DFT results

Ga2AlAs3 in No. 156 was studied in GGA-PBEsol, where its atomic volume equals 23.0 Å3/atom.
Within SevenNet-l3i5 (machine-learned potential), PbNbO3 in No. 221 is found to have an atomic volume of 14.0 Å3/atom.
GeSi3 in P3m1 (+2.4% biaxial strain in the (0001) plane) was studied in RPBE, where its atomic volume equals 22.6 Å3/atom.
TiNbAlC in No. 164 (-0.75% biaxial strain in the (0001) plane) was studied in GGA-PBE, where its atomic volume equals 14.2 Å3/atom.
GeBi2Sb2Te7 in No. 164 was studied in LDA, where its atomic volume equals 31.1 Å3/atom.
Within GGA-PBEsol, In2AlAsSb2 in P3m1 is found to have an atomic volume of 30.5 Å3/atom.
Within GGA-PBE, LiVS3 in No. 161 is found to have an atomic volume of 17.7 Å3/atom.
perovskite CaTiO3 in No. 62 (+1% uniaxial strain along [001]) was studied in GGA-PBEsol, where its atomic volume equals 11.0 Å3/atom. Experiment gives unstrained CaTiO3 (Pnma) a volume of 11.18 Å³/atom (diffraction).
Within PET-OMAD-S+D3(BJ) (machine-learned potential), InGaSe2 in No. 164 (-1.2% biaxial strain in the (0001) plane) is found to have an atomic volume of 24.7 Å3/atom.
VTiO3 in Pm-3m (at 4 GPa) was studied in PBE+rVV10L, where its atomic volume equals 11.0 Å3/atom.
SiO2 in No. 70 (+0.5% biaxial strain in the (001) plane) was studied in PET-OMAD-S (machine-learned potential), where its atomic volume equals 13.9 Å3/atom. In experiments on unstrained SiO2 (P3121), the volume is 12.56 Å³/atom (diffraction).
Ge3SiO8 in No. 65 (+0.5% biaxial strain in the (100) plane) was studied in PET-OMat-S (machine-learned potential), where its atomic volume equals 9.4 Å3/atom.
Within PET-MAD-S 1.6 (machine-learned potential), Mg5In in No. 189 (-1.5% uniaxial strain along [0001]) is found to have an atomic volume of 22.4 Å3/atom.
Within GGA-PBE, alpha-Sn in Fd-3m (+1.6% uniaxial strain along [001]) is found to have an atomic volume of 36.9 Å3/atom. Experiment gives unstrained Sn (Fd-3m) a volume of 34.19 Å³/atom (diffraction).
HfW3C2 in P63/mmc (+1% biaxial strain in the (0001) plane) was studied in GGA-PBEsol, where its atomic volume equals 13.3 Å3/atom.
Within PBE+U, NaLa4MnO8 in No. 65 is found to have an atomic volume of 14.3 Å3/atom.
La2HfGeO7 in No. 8 (at 5 GPa) was studied in GGA-PBE, where its atomic volume equals 13.2 Å3/atom.
HfNb4C2N3 in R3m (+1.6% biaxial strain in the (0001) plane) was studied in GGA-PBEsol, where its atomic volume equals 11.1 Å3/atom.
Ga4NAs3 in No. 65 (at 8 GPa) was studied in LDA, where its atomic volume equals 15.2 Å3/atom.
AuLaO2 in No. 194 was studied in GGA-PBE, where its atomic volume equals 19.7 Å3/atom.
Within PET-OMat-S (machine-learned potential), Cs2LiMnF6 in No. 225 is found to have an atomic volume of 16.5 Å3/atom.
CdSn2ZnO4 in No. 99 was studied in SevenNet-0+D3(BJ) (machine-learned potential), where its atomic volume equals 15.6 Å3/atom.
Within PBE+D3(BJ), TlGaSeTe in P3m1 (-2.4% biaxial strain in the (0001) plane) is found to have an atomic volume of 29.1 Å3/atom.
Within GGA-PBEsol, cubic perovskite SrNbO3 is found to have an atomic volume of 13.0 Å3/atom. When SrNbO3 (Pnma) is measured, the volume is 13.07 Å³/atom (diffraction).
Within LDA, TaW in Pm-3m is found to have an atomic volume of 16.2 Å3/atom.
Within GGA-PBEsol, Ga3P2Sb in No. 156 is found to have an atomic volume of 22.7 Å3/atom.
Within PBE+U, CuCoAsO4 in No. 63 is found to have an atomic volume of 11.5 Å3/atom.
GaAlP2 in P-4m2 was studied in CHGNet 0.3.0 (machine-learned potential), where its atomic volume equals 20.9 Å3/atom.
Within PET-OMat-S (machine-learned potential), NiIn2S4 in No. 227 is found to have an atomic volume of 20.9 Å3/atom.
Within MACE-MPA-0 (machine-learned potential), La3TiSc2O9 in No. 65 is found to have an atomic volume of 13.1 Å3/atom.
MgZn2Se3 in No. 156 was studied in r²SCAN, where its atomic volume equals 23.9 Å3/atom.
NaBaZrBiO6 in No. 131 was studied in MACE-MPA-0 (machine-learned potential), where its atomic volume equals 15.1 Å3/atom.